Crystal & Symmetry & Case & Method & Remark & Result & measured \\
\hline
Cu₃Sc₃Se₈Si & P4̄ & - & r2SCAN meta-GGA & - & formation enthalpy -1.01 eV per atom & - \\
AlGaHgTe₄ & I4̄ & - & PET-OMAD-S+D3(BJ) (machine-learned potential) & - & V/N 29.7 A^3/atom & - \\
C₃GeSi₄ & Pmm2 & -1% isotropic strain within the (001) plane & r2SCAN meta-GGA & doubtful: the k-mesh, or the interpolation on it, may be too coarse & longest Ge–neighbour distance in the first coordination sphere 2.336 angstrom & - \\
Cd₄S₃SeTe₂Zn₂ & C2 & -4.5% isotropic strain within the (001) plane & r2SCAN meta-GGA & - & V/N 25.8 A^3/atom & - \\
MgNa₂Te₄Zr & P2/m & - & HSE06 hybrid DFT & - & theoretical Eg 0.74 eV & - \\
As₂Ba₂Sr & P3̄m1 & - & r2SCAN meta-GGA & doubtful & total (electronic + ionic) dielectric constant 18.6 & - \\
argyrodite ClLi₆O₅P & - & - & r²SCAN+D4 & - & total (electronic + ionic) dielectric constant 22.9 & - \\
beta-Y2Si2O7 & C2/m & - & DD-r²SCANH & - & theoretical min. direct gap 8.315 eV & - \\
AlBGaInN₄ & I4̄ & - & r2SCAN meta-GGA & without LO-TO splitting & top zone-centre optical mode 757 cm-1 & - \\
Rh₃W₂Zn & P4/mmm & - & MVS & - & density of states within about 0.2 eV of the Fermi energy 0.504 states/eV per atom & - \\
Ag2LaPtGa & I4mm & on the lattice of Mg2LaPtGa & r2SCAN meta-GGA & - & (ρλ)_c 20.05 10⁻¹⁶ Ω m² & - \\
CaGa₂O₆Ti & R3 & - & MACE-MPA-0 (machine-learned potential) & without LO-TO splitting & top zone-centre optical mode 653 cm-1 & - \\
SrMg2P2 & P-3m1 & +0.8% uniaxial strain along [0001] & r2SCAN meta-GGA & without LO-TO splitting & top zone-centre optical mode 313 cm-1 & - \\
AlOY₃ & Pm3̄m & - & WC & - & B0 88 GPa & - \\
Ir₂Nb & I4/mmm & - & r2SCAN meta-GGA & - & formation enthalpy -0.22 eV per atom & - \\
Mn₈Pd & I4/mmm & - & r2SCAN meta-GGA & - & V/N 11.0 A^3/atom & - \\
Ag₂PbTe₄Zn & I4̄ & - & SevenNet-0 (machine-learned potential) & - & lowest optical-branch frequency at the BZ center (negative for an imaginary mode) 22.63 cm-1 & - \\
orthorhombic magnesium germanium nitride & - & - & r2SCAN meta-GGA & - & V/N 11.7 A^3/atom & - \\
ordered Mg₀.₅Cd₀.₅At₂ & I4₁/a & - & rVV10 & - & Voigt–Reuss–Hill shear modulus 5.65 GPa; VRH-averaged elastic modulus E 15.16 GPa; ω_max(Γ) of the simulation cell 260.9 cm-1; MgAt₂–CdAt₂ mixing energy (P42/nmc endmembers as reference) 0.409 meV atom⁻¹; Hill-averaged Poisson ratio 0.342 & - \\
AgIn₃Sb₂Te₂ & P4̄m2 & - & r2SCAN meta-GGA & - & a-axis lattice constant 4.608 angstrom; unit-cell parameter c 13.06 angstrom; mass per unit volume 5.692 g/cm^3; mean nearest-neighbour (NN) spacing 2.814 angstrom; minimum first-shell distance around In 2.826 angstrom; longest In–neighbour distance in the first coordination sphere 2.848 angstrom & - \\
AgLa₂PtZn₄ & Amm2 & - & SevenNet-l3i5 (machine-learned potential) & - & Voigt–Reuss–Hill shear modulus 17.45 GPa; VRH-averaged elastic modulus E 48.60 GPa; Hill-averaged Poisson ratio 0.392; polycrystalline P-wave velocity 3.408 km s⁻¹; S-wave velocity of the polycrystalline material 1.434 km s⁻¹; θD^el 176.1 K & - \\
AsCaCdSbSr & Cmc2₁ & - & DFT-LDA & doubtful: it includes the strain energy of another functional's geometry & formation enthalpy -0.93 eV per atom & - \\
trigonal silver(I) dicyanamide & P3₁21 & - & TM & - & V/N 13.0 A^3/atom & AgC2N3 (Pnma): volume 14.53 Å³/atom (diffraction) \\
Ba₄GePb₂SiZn₄ & Imm2 & - & SevenNet-l3i5 (machine-learned potential) & - & S-wave velocity of the polycrystalline material 1.583 km s⁻¹; θD^el 167.4 K & - \\